Calculated properties

- monoclinic Ba2CuAg3O4 (space group No. 12), biaxially strained by -1.2% in the (001) plane: CHGNet 0.3.0 (machine-learned potential) volume per atom 18.9 A^3/atom
- triclinic C2H6N10S2 (space group No. 2): rVV10 volume per atom 10.6 A^3/atom
- delta-TaN (space group No. 225), external pressure of 7.5 GPa: r2SCAN volume per atom 10.4 A^3/atom [lab value: TaN (P6/mmm) at ambient pressure: volume = 11.31 Å³/atom (diffraction)]
- cubic Hg2CaGe (space group No. 225): HSE06 volume per atom 23.5 A^3/atom
- CSe2 (space group P42/mnm), at 0.5 GPa: LDA volume per atom 24.7 A^3/atom
- Fr3KBr4 (space group Cmmm), -1.5% uniaxial strain along [010]: PBEsol volume per atom 45.4 A^3/atom
- orthorhombic La2NiAs (space group No. 62): HSE06 volume per atom 24.8 A^3/atom
- NaHS (space group P4/nmm): rev-vdW-DF2 volume per atom 18.9 A^3/atom